Compound, Symmetry, System, Theory, Remark, Result, experiment
AcO3Tl, No. 11, -, r²SCAN, -, net magnetic moment μ 0.00 μB per atom, -
In2MgTh, No. 123, -, r²SCAN, -, V/N 26.0 Å^3/atom, -
BaMgO2, No. 152, Ni at an interstitial site (Ni_i), "the study of a defect (r²SCAN, against HSE06's band edges)", -, "defect formation energy (DFE) with EF at the center of the band gap, under defect-favoring growth conditions 2.17 eV; midgap interstitial formation energy E_form relative to the elemental phase 2.17 eV", -
Hf3Se2, I4/mmm, -, rev-vdW-DF2, -, elongation of the Wulff shape 1; flatness of the Wulff polyhedron 5.27; largest {hkl} Wulff area fraction 73 %; weighted surface energy of the Wulff shape 0.57 J m-2; formation energy of a 5 nm nanoparticle -0.803 eV per atom; sphericity Ψ of the equilibrium particle shape 0.61, -
BrSY, No. 59, -, r²SCAN, -, electronic dielectric permittivity εel (r2SCAN meta-GGA) 4.34, -
AgZn2InTe4, I-42m, (001) surface, r²SCAN+rVV10, -, surface formation energy 0.47 J m-2, -
Gd2N3Zr2, No. 12, -, r²SCAN, -, V/N 15.9 Å^3/atom, -
Al2Ge2Mg, No. 164, -, r²SCAN, -, V/N 19.6 Å^3/atom, -
(010)-oriented γ-H3NiZr surface, -, treated as non-magnetic, r²SCAN, -, surface formation energy 1.27 J m-2, -
(110)-oriented pyrochlore lutetium stannate surface, -, -, band alignment in G0W0 (on r²SCAN's bands), a learned potential puts a cut that couldn't be used 0.45 J/m² lower, ionization energy (G0W0) 7.46 eV; depth of the G0W0 conduction band minimum below the vacuum level at the most stable surface 2.43 eV, -
Ag2AlInSe4, No. 82, -, HSEsol, -, heat of formation -0.64 eV per atom, -
Sb3Se6Y, No. 11, -, r²SCAN+rVV10, -, V/N 26.9 Å^3/atom, -
AgCdGaTe3, No. 20, -, DD-RSH-CAM with spin-orbit coupling, -, calculated VBM–CBM gap 1.35 eV, -
MgFe(CO3)2, R-3, -, r²SCAN+rVV10, -, density ρ 3.55 g/cc; decomposition energy (negative if stable) 8 meV per atom; energy of cohesion 5.79 eV per atom, "MgFe(CO3)2 (pistomesite, R-3c): density 3.5 g/cm³"
chalcopyrite CuAlS2, I-42d, -, DD-r²SCANH with spin-orbit coupling, -, calculated VBM–CBM gap 3.47 eV, "band gap 3.5 eV (chalcopyrite, 298 K)"
Ca2O8Ru3, No. 12, -, r²SCAN, -, maximum local magnetic moment 1.18 Bohr magnetons; spontaneous magnetization 0.00 T; ferromagnetic stabilization energy relative to the lowest competing magnetic order -54 meV per magnetic atom, -
A-site-ordered perovskite Cr4Cu3O12Y, -, -, r²SCAN+U, -, maximum local magnetic moment 2.21 Bohr magnetons; spontaneous magnetization 0.00 T; ferromagnetic stabilization energy relative to the lowest competing magnetic order -120 meV per magnetic atom, -
LuIr2Si, I41/amd, -, r²SCAN, -, average formation energy E_f for a vacancy set 1.91 eV, -
AgBHg2Se4, No. 82, -, G0W0 with spin-orbit coupling, -, calculated VBM–CBM gap 0.39 eV, -
Zr8WMo15O64, Cm, -, rev-vdW-DF2, -, heat of formation -2.48 eV per atom, -
CoFeGeTi, No. 216, -, r²SCAN, -, shear modulus 108 GPa; modulus of elasticity 271 GPa, -
KLuW2O8, C2/c, -, DD-r²SCANH with spin-orbit coupling, -, calculated VBM–CBM gap 6.00 eV, -
beta-gallia, -, treated as non-magnetic, r²SCAN, -, calculated VBM–CBM gap 3.02 eV, "Ga2O3 (beta, monoclinic, C2/m): band gap 4.85 eV"
Cu2GeTeS2, Imm2, -, r²SCANh, -, heat of formation -0.34 eV per atom, -